r2SCAN meta-GGA predicts that LaNi2B2C [I4/mmm] (remark: metallic, and in good metals electrons carry most of the heat) has a Wiedemann–Franz estimate of κe at room temperature of 43 W/mK, a bulk-to-shear modulus ratio of 2.50, a longitudinal wave velocity of 6.22 km s⁻¹, a transverse sound velocity of 3.18 km s⁻¹, an average speed of sound of 3.56 km s⁻¹, a θ_Debye of 468 K and a κph,min of 1.4 W/mK. When it is measured, the Debye temperature is 495 K (calorimetric, specific heat).
r2SCAN meta-GGA gives RuRhAl2 [Fm-3m] (remark: metallic, and in good metals electrons carry most of the heat) a Wiedemann–Franz estimate of κe at room temperature of 270 W/mK, a bulk-to-shear modulus ratio of 1.66, a longitudinal wave velocity of 7.00 km s⁻¹, a transverse sound velocity of 4.04 km s⁻¹, an average speed of sound of 4.49 km s⁻¹, a θ_Debye of 566 K and a κph,min of 1.5 W/mK.
r2SCAN meta-GGA gives beta-CoGa (remark: metallic, and in good metals electrons carry most of the heat) a Wiedemann–Franz estimate of κe at room temperature of 110 W/mK, a bulk-to-shear modulus ratio of 2.00, a longitudinal wave velocity of 5.81 km s⁻¹, a transverse sound velocity of 3.18 km s⁻¹, an average speed of sound of 3.55 km s⁻¹, a θ_Debye of 466 K and a κph,min of 1.3 W/mK.
r2SCAN meta-GGA predicts that Nb10Si6C [P-31m] (remark: metallic, and in good metals electrons carry most of the heat) has a Wiedemann–Franz estimate of κe at room temperature of 16 W/mK, a bulk-to-shear modulus ratio of 1.67, a longitudinal wave velocity of 7.34 km s⁻¹, a transverse sound velocity of 4.24 km s⁻¹, an average speed of sound of 4.71 km s⁻¹, a θ_Debye of 564 K and a κph,min of 1.4 W/mK.